Calculated properties

crystal & symmetry & functional & volume [Å³/atom] & experimental value \\
\hline
B$_{2}$CLa & R-3m & DFT (PBEsol) & 12.6 & - \\
Pd2Ag5 & C2/c & DFT (PBEsol) & 16.0 & - \\
wurtzite CdO & - & PBEsol+D3 & 16.1 & CdO (Fm-3m): volume 12.94 Å³/atom (diffraction) \\
F$_{2}$Ra & Fm-3m & DFT (r2SCAN) & 21.8 & volume 21.52 Å³/atom (diffraction) \\